Computed values

Sr2Mn2O5 (space group Pbam)
functional: DFT (r2SCAN)
largest site-resolved magnetic moment: 3.07 μB
magnetization: 0.00 T
energy gain of the FM state over the most stable alternative spin configuration: -80 meV per magnetic atom
lab value: ordered moment 3.44 μB (for Mn, at 20 K, by neutron diffraction, on a powder)

SrAu2Se2 (space group I41/amd)
functional: r2SCAN+rVV10
formation energy from the elements: -0.93 eV atom⁻¹